Simulation summary

formula; symmetry; system; theory; remark; result; observed
Zr4IrGa(100) slab; I422; 16.5 Å thick film; HSE06; doubtful: it includes the strain energy of another functional's geometry; specific surface energy 2.01 J m⁻²; -
Ti3Se4(010) slab; C2/m; 3.5 Å thick film; optB88-vdW; doubtful: it includes the strain energy of another functional's geometry; specific surface energy 0.63 J m⁻²; -
ordered InP0.25As0.75(100) slab; Pmn21; 6.4 Å thick film; PBEsol; -; electron affinity 4.57 eV; -
BaHfAs2; P63/mmc; (11-20) surface, 8.0 Å film; HSE06; -; computed bandgap 0.75 eV; -
cobalt diselenide (CoSe2); P-3m1; 2D sheet, 3-layer; r2SCAN+rVV10; -; cleavage energy 0.69 J m⁻²; -
Sc5C; C2/m; -; PBEsol; -; average volume per atom 20.7 Å³ per atom; -
PdNb2S4Se2; C2/m; -; HSE06+D3(BJ); doubtful: it includes the strain energy of another functional's geometry; formation enthalpy -0.96 eV atom⁻¹; -
cadmium iodide (CdI2); R-3m; 2D sheet, layer count 1; r2SCAN+D3(BJ); -; directional harmonic mean hole mass ⟨1/mh*⟩⁻¹ 0.930 m_0; -
ordered Hf0.75Zr0.25N; C2/c; -; OFR2; doubtful: it includes the strain energy of another functional's geometry; formation enthalpy -1.99 eV atom⁻¹; -
CoWP2(11-20) slab; P63/mmc; 8.2 Å thick film; PBEsol+DMFT; -; "highest long-lived on-site d-electron moment in the paramagnetic (PM) phase 0.132 μB; largest instantaneous d-shell magnetic moment 1.363 μB; quasiparticle mass enhancement 1.122"; -
MnCo3Al4; P4/mmm; (110) surface, 4.0 Å film; WC; -; magnetic moment per atom 0.47 μ_B/atom; -
SnZrCl6; R-3; substitutional antimony impurity at the tin site (Sb_Sn), sublattice concentration 1/4; r2SCAN; -; "net spin magnetization integrated over the cell 1 μB; maximum spin magnetic moment on a single atom 0.257 μB"; -
NbIr3; P63/mmc; -; PBEsol; -; average volume per atom 14.6 Å³ per atom; NbIr3 (Pm-3m): volume = 14.72 Å³/atom (diffraction)
TiAl7; Fm-3m; neutral vacant titanium site (Va_Ti), cell size N_atoms = 32; r2SCAN+rVV10; -; D(E) averaged from about 0.4 eV below to about 0.4 eV above EF 0.475 states/eV per atom; -
Ta4Nb4Mo; -; thin (110)-oriented layer, roughly 14 angstroms thick, using the ordered phase's crystallographic axes, outermost niobium atoms replaced by titanium; PBEsol; -; "D(E) averaged from about 0.2 eV below to about 0.2 eV above EF 1.467 states/eV per atom; spin polarization near EF 4.46 %; maximum spin magnetic moment on a single atom 0.660 μB"; -
Hf15Te10Br2; Cm; pair in the close arrangement; r2SCAN; doubtful; E(pair) − E(isolated defects) 0.037 eV; -
4H-niobium diselenide; -; substitutional hafnium impurity at the niobium site (Hf_Nb) (site 3 of 3), sublattice concentration 1/12; HSE06+D3(BJ); -; D(E) averaged from about 0.4 eV below to about 0.4 eV above EF 0.592 states/eV per atom; -
Sc2Pd3Sn2(11-20) slab; R3m; 11.3 Å thick film; PBEsol; -; specific surface energy 1.34 J m⁻²; -
WRu3; I4/mmm; (100) surface, 7.6 Å film; AM05; -; D(E) averaged from about 0.2 eV below to about 0.2 eV above EF 1.093 states/eV per atom; -
MgSn2O3; Pmmn; 2D sheet, 2-layer; r2SCAN+D3(BJ); -; IP 4.59 eV; -
Cs5Hg19; I4/m; Au substituting for Hg (4-fold site), 1 in 19; r2SCAN+SOC; -; D(E) averaged from about 0.4 eV below to about 0.4 eV above EF 0.372 states/eV per atom; -
PdNi4; C2/m; (001) surface, 15.9 Å film; SevenNet-l3i5 (machine-learned potential); -; specific surface energy 2.40 J m⁻²; -
IrCo; P-3m1; (10-10) surface, 6.9 Å film; PBEsol; -; work function 5.25 eV; -
Rh4SiP; R-3m; substitutional arsenic impurity at the phosphorus site (As_P), sublattice concentration 1/4; PBEsol; -; D(E) averaged from about 0.4 eV below to about 0.4 eV above EF 0.576 states/eV per atom; -